| Compound | Symmetry | Case | Method | Remark | Result | expt. |
|---|---|---|---|---|---|---|
| Ag3RbS2 | P-4m2, No. 115 | pressurized to 0.5 GPa | HSE06 | - | calculated smallest direct gap 0.361 eV | - |
| CdPSb | I212121, No. 24 | - | r2SCAN | - | calculated smallest direct gap 1.242 eV | - |
| BiCl6Rh | C2, No. 5 | using the BiRhBr6 cell parameters | RS-DDH+SOC | - | calculated smallest direct gap 3.602 eV | - |
| KLiMoSe4 | I-4, No. 82 | - | HSE06 | - | calculated smallest direct gap 2.103 eV | - |
| ordered Ga0.8Al0.2P0.4Sb0.6 | R3m, No. 160 | using the Ga4AlP2As3 cell parameters | r2SCAN+rVV10 | doubtful: the gap is so narrow that the bands may be crossed or inverted | calculated smallest direct gap 0.078 eV | - |
| Au3PS4 | Pmn21, No. 31 | - | r2SCAN | doubtful: it relaxed to a cell whose proportions differ from the given one's by over 8% | calculated smallest direct gap 1.500 eV | - |
| Cl4Si | C2/c, No. 15 | pressurized to 3 GPa | B3PW91 | - | calculated smallest direct gap 7.593 eV | - |
| ordered Mg0.2Cd0.8Te | R3m, No. 160 | +1.5% uniaxial deformation along [1-100] | HSE06 | - | calculated smallest direct gap 1.662 eV; energy relative to the unstrained cell 1.004 meV/atom; uniaxial stress, positive in tension 0.619 GPa | - |
| Cs2TeCl4I2 | I4/mmm | - | DD-RSH-CAM | - | calculated smallest direct gap 3.399 eV | - |
| ordered Ga0.2Al0.8N | Immm, No. 71 | pressurized to 9 GPa | SCAN+rVV10 | - | calculated smallest direct gap 4.405 eV | - |
| In3Al2P3As2 | R3m | at 1.5 GPa | AM05 | - | calculated smallest direct gap 0.765 eV | - |
| fergusonite LaNbO4 | C2/c | - | PBEsol | - | calculated smallest direct gap 3.802 eV | band gap 4.35 eV (monoclinic fergusonite, powder, UV-vis diffuse reflectance) |